AuCu3-type YIn3 in Pm-3m, -3% biaxial strain in the (001) plane by PBEsol => phonon-limited resistivity at 300 K 11.5 μΩ cm; vs experimental value: unstrained YIn3 (Pm-3m): resistivity 8 μΩ cm (single crystal, 295 K, four-wire resistance)
PtCu in P-6m2 by r2SCAN => phonon-limited resistivity at 300 K 4.3 μΩ cm
TiNbMoC2 in R3m by PBEsol => phonon-limited resistivity at 300 K 20.3 μΩ cm
MoW2 in I4/mmm by PBEsol => phonon-limited resistivity at 300 K 5.5 μΩ cm
V in Im-3m, at 16 GPa by PBEsol (remark: doubtful) => phonon-limited resistivity at 300 K 18.8 μΩ cm; vs experimental value: V (Im-3m) at ambient pressure: resistivity 20.4 μΩ cm (300 K)
Nb2AlC MAX phase, at 6 GPa by PBEsol => phonon-limited resistivity at 300 K 14.1 μΩ cm; vs experimental value: Nb2AlC (P63/mmc) at ambient pressure: resistivity 39 μΩ cm (295 K)
Ta2MoN3 in P-6m2, on the lattice of W2MoN3 by PBEsol => phonon-limited resistivity at 300 K 43.1 μΩ cm
VN in P-62m, on the lattice of TaN by r2SCAN => phonon-limited resistivity at 300 K 53.1 μΩ cm; vs experimental value: unstrained VN (cubic (A1), Fm-3m): resistivity 86 μΩ cm